Calculated properties

Q: What does DFT-r2SCAN give for hexagonal Na3Bi (P6_3/mmc)?
A: The crystal density is 3.940 g/cm^3, the mean nearest-neighbour distance is 3.192 Å, the length of lattice vector a is 6.951 Å, the c lattice constant is 5.600 Å and the average Na-site bond length (12 nearest neighbors) is 3.481 Å.
Measurements on Na3Bi (P63/mmc) find a density of 3.7 g/cm³ and a = 5.459, c = 9.674 Å (powder, Debye-Scherrer X-ray diffraction).